Computed values

[PET-OMat-S (machine-learned potential)] Al1 Fe6 Ga1 Si4 [I4/mmm]: G_H = 117.5 GPa, VRH Young's modulus = 297.3 GPa, max. Γ phonon freq. (computed cell) = 423.0 cm⁻¹, Fe₃AlSi₂–Fe₃GaSi₂ mixing energy (P4/mmm endmembers as reference) = -0.906 meV per atom, Poisson's ratio (Hill) = 0.265, polycrystalline longitudinal sound velocity = 7.297 km s⁻¹
[PET-OMAD-S+D3(BJ) (machine-learned potential)] As1 Br3 Sr3 [Pm3̄m]: bulk modulus B = 35 GPa
[r2SCAN] Ba1 N3 Tc1 [Cmcm]: ΔH_f = -0.51 eV per atom
[MACE-MPA-0 (machine-learned potential)] B6 Nb2 Y1 [P6/mmm]: cell volume per atom = 10.2 A^3/atom
[MACE-MPA-0+D3(BJ) (machine-learned potential)] K2CuIrH6 [P-3m1], +0.5% biaxial strain in the (0001) plane: energy relative to the unstrained structure = 0.137 meV per atom, direction-averaged in-plane stress σ_ip (positive for tension) = 0.316 GPa
[SevenNet-0 (machine-learned potential)] Cu1 Ta2 W1 [Fm3̄m]: G_H = 18.74 GPa, VRH Young's modulus = 54.54 GPa, C11 = 214.4 GPa, C12 = 196.3 GPa, C44 = 30.47 GPa, Poisson's ratio (Hill) = 0.455
[HSE06] C4 Hf1 Sn2 Ti1 [P3m1]: average electron effective mass = 0.53 mₑ
[HSE06] In1 Ni1 Zr2 [P4/mmm]: average v_F = 3.383 10⁵ m/s, G_H = 23.85 GPa, VRH Young's modulus = 67.01 GPa, C11 = 134.8 GPa, C12 = 119.2 GPa, C13 = 95.77 GPa
[MACE-MPA-0 (machine-learned potential)] NbFe2In [Fm-3m], -1% biaxial strain in the (110) plane (remark: without LO-TO splitting): maximum zone-center phonon frequency (no LO-TO splitting) = 217 cm⁻¹
[DSH] Ge1 Hf1 O8 Pb2 [Cmm2], same cell size and shape as HfSn₂GeO₈: theoretical VBM–CBM gap = 3.56 eV
[PET-MAD-S 1.6 (machine-learned potential)] delafossite PdCoO₂ [R3̄m], +2.4% (0001) biaxial strain, out-of-plane dimension fixed (remark: without LO-TO splitting): maximum zone-center phonon frequency (no LO-TO splitting) = 675 cm⁻¹; vs measured: unstrained PdCoO2 (delafossite, R-3m): highest zone-centre phonon = 730 cm⁻¹ (single crystal)
[r2SCAN] Au1 Cu1 La1 Pd1 [Pmmm]: ΔH_f = -0.33 eV per atom
[SCAN+rVV10] Au7 Co1 [Fm3̄m] (remark: not the ground state): ΔH_f = 0.02 eV per atom
[MACE-MPA-0 (machine-learned potential)] ScMo5 [C2/m] (remark: without LO-TO splitting): maximum zone-center phonon frequency (no LO-TO splitting) = 268 cm⁻¹
[HISS] Ag2 As1 Cu1 S4 [I4̄2m]: theoretical direct band gap = 1.948 eV, directional harmonic mean hole mass ⟨1/m_h*⟩⁻¹ = 0.432 mₑ
[r²SCAN+SOC] Al1 Ga4 P1 Sb4 [R3m]: theoretical VBM–CBM gap = 0.00 eV